Calculated properties

ordered Mg0.75Zn0.25O in Pm-3m was studied in PET-OMAD-S (machine-learned potential), where its G_VRH equals 113.5 GPa, its VRH Young's modulus equals 279.3 GPa, its elastic stiffness constant C11 equals 289.0 GPa, its elastic stiffness constant C12 equals 114.6 GPa and its elastic stiffness constant C44 equals 135.3 GPa.
ordered Ge0.25Si0.75C in P3m1 (using the SnSi3C4 cell parameters) was studied in HSE06@PBE, where its calculated energy gap equals 2.9 eV.
Pb2Cd2SnSe5 in R3m was studied in DFT-PBEsol (remark: doubtful: the gap is so narrow that the bands may be inverted), where its reciprocal of the direction-averaged inverse hole effective mass equals 0.196 m_0.
Ga2AlSbAs2 in Imm2 was studied in DFT-PBE, where its V/N equals 26 Å³/atom.
Within DFT-PBEsol, Nb2WRuO8 in Pmmm is found to have a heat of formation of -2.1 eV per atom.
Within PBE+SOC, a sheet of BiSbSTe2 (+0.5% biaxial strain in its plane) is found to have a calculated E_g^dir of 0.618 eV.
Within GW (G₀W₀@PBE), tetragonal PbTiO3 (+0.8% equibiaxial strain in (001)) is found to have a calculated energy gap of 3.2 eV.
SnVGe2 (tin vanadium germanide) in P-4m2 was studied in DFT-PBEsol, where its magnetic moment equals 0.2 μ_B/atom.
Within DFT-r2SCAN, BaFe2P2I2 in Immm (nonmagnetic calculation) (remark: doubtful: it includes the strain energy of another functional's geometry) is found to have an energy difference E − E(FM start) of 354.1 meV per Fe atom.
ordered Zr0.75Ti0.25S2 in Amm2 was studied in DFT-PBE (remark: doubtful), where its reciprocal of the direction-averaged inverse hole effective mass equals 0.441 m_0.
Within PET-OMat-S (machine-learned potential), Ti2Si3C5 in R3m (+2.4% biaxial strain in the (0001) plane, other dimensions held) is found to have a strain energy of 17.73 meV/atom and an average in-plane stress (σ_xx + σ_yy)/2 (tensile > 0) of 9.673 GPa.
ordered Ni2Ge0.5Si0.5 in Pmc2_1 (-2.4% equibiaxial strain in (100)) was studied in DFT-PBEsol, where its maximum first-shell bond length around silicon equals 2.607 angstrom and its strain component in the direction normal to (100) equals 2.320 %.
Within DFT-PBE, SnSeS in P3m1 is found to have a reciprocal of the direction-averaged inverse hole effective mass of 0.845 m_0.
Within DFT-PBEsol, Mo3TiN4 in R-3m is found to have a calculated energy gap of 0.0 eV.
ordered W0.5Mo0.5N in P3m1 (-1.6% equibiaxial strain in (0001)) was studied in DFT (LDA), where its DOS within ~0.2 eV of E_F equals 0.356 states/eV per atom.
Within SCAN, BiAlO3 (bismuth aluminum oxide) in I4/mcm is found to have a reciprocal of the direction-averaged inverse hole effective mass of 1.538 m_0.
Zr2C in R-3m was studied in DFT-r2SCAN, where its DOS within ~0.2 eV of E_F equals 0.523 states/eV per atom and its average band velocity magnitude at E_F equals 3.995 10⁵ m/s.
VPF in Cmmm was studied in PW91 (remark: not the ground state), where its heat of formation equals -1.3 eV per atom.
Within DFT (LDA), rutile VO2 in P42/mnm is found to have a V/N of 9 Å³/atom. In experiments on it, the volume is 9.77 Å³/atom (diffraction).
TiSi3O8 in C2 was studied in DFT-PBEsol, where its heat of formation equals -2.9 eV per atom.
ordered CoGe0.25Si0.75 in R3 was studied in DFT-PBEsol, where its V/N equals 11 Å³/atom.
NiO (nickel oxide) in P4_2/mmc ([100] axis strained uniaxially by -1%) was studied in rigid-ion Morse (force field), where its V/N equals 12 Å³/atom. Experimentally, unstrained NiO (Fm-3m) has a volume of 9.11 Å³/atom (diffraction).
Sn2SiGeSe8 in Pmmm was studied in DFT-PBEsol, where its DOS within ~0.4 eV of E_F equals 0.429 states/eV per atom.
Within PET-OMat-S (machine-learned potential), Mo3RuCo2Si3 (molybdenum ruthenium cobalt silicide) in P3m1 is found to have a lowest optical-branch frequency at the BZ center (negative for an imaginary mode) of 39.74 1/cm.